First-principles data

Calculations on ZnSnMg2O4 in Pmm2, #25 with MACE-MPA-0+D3(BJ) (machine-learned potential) yield a volume of 11.8 Å³ per atom.

Calculations on CuSrP in F-43m, #216 with r²SCAN yield a volume of 23.3 Å³ per atom.

With PBEsol, we obtain for AgCNS in C2/c (at 4 GPa) a volume of 15.2 Å³ per atom. When AgCNS (C2/c) at ambient pressure is measured, the volume is 18.00 Å³/atom (293 K, diffraction).

With vdW-DF-C09, we obtain for ZnCdMg2Se2S2 in Cm, #8 a volume of 24.4 Å³ per atom.

Calculations on Sn2AlFe4V in R-3m, #166 with PET-OMat-S (machine-learned potential) yield a volume of 13.3 Å³ per atom.

Calculations on WMoGe2Si2 in Cm with SevenNet-0 (machine-learned potential) yield a volume of 14.6 Å³ per atom.

With r²SCAN, we obtain for AuScO2 in P6_3/mmc, #194 a volume of 13.8 Å³ per atom.

Calculations on GaAlCdSe3Te in P1, #1 with SOGGA yield a volume of 26.5 Å³ per atom.

Calculations on AlGa in Cm with LDA yield a volume of 21.7 Å³ per atom.

With r²SCAN, we obtain for CdPd7 in Fm-3m, #225 (-2.4% uniaxial strain along [110]) a volume of 15.2 Å³ per atom.

With MS-B86bl, we obtain for Au4MnHf in P4/mmm, #123 (at 4 GPa) a volume of 16.9 Å³ per atom.

With PBEsol, we obtain for AlAu3 in Immm, #71 a volume of 16.5 Å³ per atom.

With HSEsol, we obtain for rubidium hydrosulfide (RbHS) in P2_1/m, #11 a volume of 25.6 Å³ per atom.

With vdW-DF3-opt1, we obtain for ZrSi4C5 in I-4, #82 a volume of 11.5 Å³ per atom.

Calculations on SrCaNCl in P-3m1 with r2SCAN+rVV10+SOC yield a volume of 20.7 Å³ per atom.

With PET-OMat-S (machine-learned potential), we obtain for Ti3PtCo2 in P4/mmm a volume of 13.9 Å³ per atom.

With r²SCAN, we obtain for Be2PN3 in Cmc21 (+0.75% uniaxial strain along [001]) a volume of 7.9 Å³ per atom.

Calculations on CdPt3 in P4/mmm, #123 with r2SCAN+rVV10 yield a volume of 15.9 Å³ per atom.

With PBEsol, we obtain for Na2KAs in R3m, #160 a volume of 31.4 Å³ per atom.

Calculations on Hf3Rh in Fm-3m with BEEF-vdW yield a volume of 19.4 Å³ per atom.

Calculations on ZnMgNa2SbAs in Pmm2, #25 with BLYP+D3 yield a volume of 24.0 Å³ per atom.

Calculations on Al4NbZr in F-43m, #216 (+1% biaxial strain in the (001) plane) with HSE06 yield a volume of 16.8 Å³ per atom.

With PBEsol, we obtain for TiRh2Ge2 in I4/mmm (+3% biaxial strain in the (001) plane) a volume of 16.2 Å³ per atom.

Calculations on InPd in Pm-3m, #221 with LDA yield a volume of 16.9 Å³ per atom.